Ag3PS4 in Pmn21 (biaxial ε_∥ = -1%, (100) plane) was studied in GW (G0W0@r2SCAN), where its theoretical energy gap equals 2.24 eV. Measurements on unstrained Ag3PS4 (Pmn21) find an optical gap of 2.43 eV (at room temperature, by diffuse reflectance). Within HSE06 hybrid DFT, CsHS in P21/m (biaxial ε_∥ = +1%, (010) plane) is found to have a theoretical energy gap of 4.23 eV.